First-principles data

Calculations on HgTe (P3221) with GLLB-SC yield a theoretical lowest direct bandgap of 1.492 eV. Experiment gives HgTe (F-43m) a band gap of 0 eV (a semimetal, at an unstated temperature).
With evGW0@r2SCAN, we obtain for AlBiCu2OSe3 (P1, no. 1) a theoretical bandgap of 0.78 eV.
Calculations on Sn2CdPbSe4 (Pmmm, no. 47) with HSE06 (remark: doubtful: it includes the strain energy of another functional's geometry) yield a heat of formation of -0.49 eV per atom.
With HSE06, we obtain for In4Ga2As3Sb3 (P3m1) (+0.5% uniaxial strain along [1-100]) a theoretical bandgap of 0.00 eV.
Calculations on SnTiNb2S8 (P-1, no. 2) (-1.5% uniaxial strain along [001]) with r²SCAN yield a DOS near EF (about ±0.4 eV) of 0.425 states/eV per atom.
Calculations on ordered CuAl0.5In0.5Se2 (I-4, no. 82) with PBEsol yield a V/N of 22.7 Å³ per atom.
Calculations on Al3Cu3Ag2 (R32, no. 155) with HSE06 yield a DOS near EF (about ±0.2 eV) of 0.239 states/eV per atom.
Calculations on GeSb2Se2Te2 (R-3m) (+2% biaxial strain in the (10-10) plane, other dimensions held) with PET-OMat-S (machine-learned potential) (remark: without LO-TO splitting) yield a highest Γ-point phonon frequency of 172 cm⁻¹.